According to r2SCAN, Sc6FeTe2 (P-62m) has a theoretical energy band gap of 0.0 eV. In the lab, it shows a band gap of 0 eV (a metal, no gap).

According to HSE06, Rb2ZnS2 (Ibam) has a theoretical energy band gap of 3.7 eV.

According to the Bethe-Salpeter equation (on r²SCAN's bands), NH4AgMoS4 (I-4) has a total oscillator strength of the lowest bright exciton of 0.64 per nm³, an exciton singlet–triplet splitting of 210.4 meV, a polarization-maximized oscillator strength of the lowest bright excitonic transition of 1.0 per nm³, a Bethe-Salpeter binding energy Eb of the first singlet exciton of 0.724 eV and an energy difference ΔE between the lowest bright exciton and the lowest singlet state of 191 meV.

At the r2SCAN level, Pd2Pb3 (P63/mmc) shows a net spin moment of 0.0 μB per atom.

At the HSE06 level, RaZrO3 (Pm-3m) shows a theoretical energy band gap of 4.7 eV.

At the r²SCAN, from the optical spectrum level, Nb2CS2 (R-3m) shows an ωp,intra of 3.98 eV.

At the HSE06 level, thenardite-type cadmium orthosilicate shows a theoretical lowest direct bandgap of 3.33 eV, a density of 5.96 g/cm^3 and an energy relative to competing phases of 8 meV atom⁻¹.

At the r2SCAN level, Re3BeAlSi4 (I4mm) shows an atomic volume of 13 Å3/atom.

According to r2SCAN, LuInGa2O6 (Cm) has an optical dielectric constant calculated with r2SCAN of 3.78.

According to PBEsol with the coupling to phonons, Rh3SnH (Pm-3m) has a Sommerfeld coefficient of 8.83 mJ/(mol K²).

According to HSE06, RbZnP (P63/mmc) has a theoretical energy band gap of 1.4 eV.

At the r2SCAN level, Ca5Ga6As2 (R-3m) shows an atomic volume of 23 Å3/atom.